DFT results

Compound & Symmetry & Functional & V/N [Å³ per atom] & measured \\
\hline
MgHg₂Zn₂Se₅ & I-4m2, No. 119 & r2SCAN & 26.0 & - \\
TiSb & P2₁3, No. 198 & PET-MAD-S 1.6 (machine-learned potential) & 19.7 & TiSb (P63/mmc): volume = 22.91 Å³/atom (diffraction) \\
BaIr2As2 & I4/mmm & PET-MAD-S 1.6 (machine-learned potential) & 21.4 & - \\
Sr₁₂AgPt₃ & R-3, No. 148 & PBEsol & 41.8 & - \\